Cd4S2SeTe (P3m1) by Stillinger-Weber (force field) (remark: without LO-TO splitting) => highest phonon wavenumber at q = 0 (without LO–TO splitting) 356 cm-1
K<sub>2</sub>ClBr (R-3m), +0.75% biaxial strain in the (0001) plane by DFT (PBE) (remark: without LO-TO splitting) => highest phonon wavenumber at q = 0 (without LO–TO splitting) 142 cm-1
Pb<sub>2</sub>SnGe (P-4m2) by MACE-MPA-0 (machine-learned potential) (remark: without LO-TO splitting) => highest phonon wavenumber at q = 0 (without LO–TO splitting) 146 cm-1
RuIr (P-6m2) by CHGNet 0.3.0 (machine-learned potential) (remark: without LO-TO splitting) => highest phonon wavenumber at q = 0 (without LO–TO splitting) 148 cm-1
rock-salt indium monoantimonide (Fm-3m) by SevenNet-0 (machine-learned potential) (remark: without LO-TO splitting) => highest phonon wavenumber at q = 0 (without LO–TO splitting) 49 cm-1; vs measured: InSb (zinc blende, F-43m): highest zone-centre phonon 180 cm⁻¹ (Raman spectroscopy)
tetragonal perovskite barium metatitanate by DFT (PBEsol) (remark: without LO-TO splitting) => highest phonon wavenumber at q = 0 (without LO–TO splitting) 523 cm-1; vs measured: highest zone-centre phonon 519 cm⁻¹ (polycrystal, Raman)
Li2TaNbO6 (R-3) by MACE-MPA-0 (machine-learned potential) (remark: without LO-TO splitting) => highest phonon wavenumber at q = 0 (without LO–TO splitting) 883 cm-1
praseodymium(III) nitride (PrN) (Fm-3m) by r2SCAN meta-GGA (remark: without LO-TO splitting) => highest phonon wavenumber at q = 0 (without LO–TO splitting) 212 cm-1
TaSe2, sheet, +1.5% uniaxial strain along a shortest lattice vector by DFT (PBEsol) (remark: without LO-TO splitting) => highest phonon wavenumber at q = 0 (without LO–TO splitting) 257 cm-1
antifluorite disodium selenide (Fm-3m), +2% uniaxial strain along [001] by DFT (PBE) (remark: without LO-TO splitting) => highest phonon wavenumber at q = 0 (without LO–TO splitting) 179 cm-1
GaScO<sub>3</sub> (R3m), on the lattice of GaAlO3 by DFT (PBEsol) (remark: without LO-TO splitting) => highest phonon wavenumber at q = 0 (without LO–TO splitting) 864 cm-1
Cu<sub>2</sub>GaAlO<sub>4</sub> (P-3m1) by MACE-MPA-0 (machine-learned potential) (remark: without LO-TO splitting) => highest phonon wavenumber at q = 0 (without LO–TO splitting) 724 cm-1
Ag<sub>2</sub>Sn<sub>3</sub> (P-3m1) by PET-OMat-S (machine-learned potential) (remark: doubtful: it relaxed to a cell whose proportions differ from the given one's by over 8%; without LO-TO splitting) => highest phonon wavenumber at q = 0 (without LO–TO splitting) 108 cm-1
Ge<sub>2</sub>SnSiO<sub>8</sub> (Pmmm) by DFT (PBEsol) (remark: without LO-TO splitting) => highest phonon wavenumber at q = 0 (without LO–TO splitting) 882 cm-1
Ti<sub>2</sub>SSe<sub>3</sub> (P3m1) by PBE+D3(BJ) (remark: without LO-TO splitting) => highest phonon wavenumber at q = 0 (without LO–TO splitting) 357 cm-1
TeSe<sub>3</sub> (P4/mmm), -0.8% uniaxial strain along [001] by DFT (PBEsol) (remark: without LO-TO splitting) => highest phonon wavenumber at q = 0 (without LO–TO splitting) 166 cm-1
WTe2, sheet, +3% biaxial strain in its plane by PET-OMAD-S (machine-learned potential) (remark: without LO-TO splitting) => highest phonon wavenumber at q = 0 (without LO–TO splitting) 235 cm-1
BN (Fmm2), +1.5% biaxial strain in the (010) plane by DFT-LDA (remark: without LO-TO splitting) => highest phonon wavenumber at q = 0 (without LO–TO splitting) 1334 cm-1; vs measured: unstrained BN (hexagonal, P63/mmc): highest zone-centre phonon 1370 cm⁻¹ (Lorentz oscillator parameters from literature infrared data)
cubic aluminum monophosphide by PET-OMat-S (machine-learned potential) (remark: without LO-TO splitting) => highest phonon wavenumber at q = 0 (without LO–TO splitting) 428 cm-1; vs measured: zone-centre TO phonon 54.5 meV (zincblende)
rock-salt scandium(III) nitride by r2SCAN+SOC (remark: without LO-TO splitting) => highest phonon wavenumber at q = 0 (without LO–TO splitting) 301 cm-1; vs measured: ScN (Fm-3m): highest zone-centre phonon 340.7 cm⁻¹ (film, spectroscopic ellipsometry)
naquite (iron monosilicide) by PET-OMat-S (machine-learned potential) (remark: without LO-TO splitting) => highest phonon wavenumber at q = 0 (without LO–TO splitting) 468 cm-1; vs measured: highest zone-centre phonon 436 cm⁻¹ (cubic B20, Raman scattering)
TaNbO4 (Cmmm) by MACE-MPA-0 (machine-learned potential) (remark: without LO-TO splitting) => highest phonon wavenumber at q = 0 (without LO–TO splitting) 618 cm-1
In<sub>2</sub>SeS (P3m1), at 6 GPa by PBE+D3(BJ) (remark: without LO-TO splitting) => highest phonon wavenumber at q = 0 (without LO–TO splitting) 309 cm-1
titanium orthosilicate (TiSiO<sub>4</sub>) (F-43m) by PBEsol+U (remark: without LO-TO splitting) => highest phonon wavenumber at q = 0 (without LO–TO splitting) 1068 cm-1
GeSi3 (Imm2) by SevenNet-0 (machine-learned potential) (remark: without LO-TO splitting) => highest phonon wavenumber at q = 0 (without LO–TO splitting) 392 cm-1; vs measured: Si0.75Ge0.25 (diamond-type random alloy, Fd-3m): highest zone-centre phonon 502 cm⁻¹ (film, 300 K, Raman scattering)
tetradymite-type Sb<sub>2</sub>SeTe<sub>2</sub>, +1% biaxial strain in the (0001) plane by MACE-MPA-0+D3(BJ) (machine-learned potential) (remark: without LO-TO splitting) => highest phonon wavenumber at q = 0 (without LO–TO splitting) 176 cm-1; vs measured: unstrained Sb2SeTe2 (rhombohedral tetradymite-type, R-3m): highest zone-centre phonon 168 cm⁻¹ (300 K, polarised micro-Raman)
NbZr<sub>3</sub>O<sub>8</sub> (I4/mmm) by DFT (PBE) (remark: without LO-TO splitting) => highest phonon wavenumber at q = 0 (without LO–TO splitting) 645 cm-1
BaAl<sub>2</sub>ZrO<sub>6</sub> (R32) by SevenNet-l3i5 (machine-learned potential) (remark: without LO-TO splitting) => highest phonon wavenumber at q = 0 (without LO–TO splitting) 720 cm-1
In4PAsSb2 (R3m) by SevenNet-0 (machine-learned potential) (remark: without LO-TO splitting) => highest phonon wavenumber at q = 0 (without LO–TO splitting) 281 cm-1
half-Heusler ZrNiSn (F-43m) by PET-MAD-S 1.6 (machine-learned potential) (remark: without LO-TO splitting) => highest phonon wavenumber at q = 0 (without LO–TO splitting) 220 cm-1
cubic dirubidium selenide by PET-MAD-S 1.6 (machine-learned potential) (remark: without LO-TO splitting) => highest phonon wavenumber at q = 0 (without LO–TO splitting) 100 cm-1
HfSSe (P3m1), +1.5% biaxial strain in the (0001) plane, other dimensions held by vdW-DF (remark: without LO-TO splitting) => highest phonon wavenumber at q = 0 (without LO–TO splitting) 281 cm-1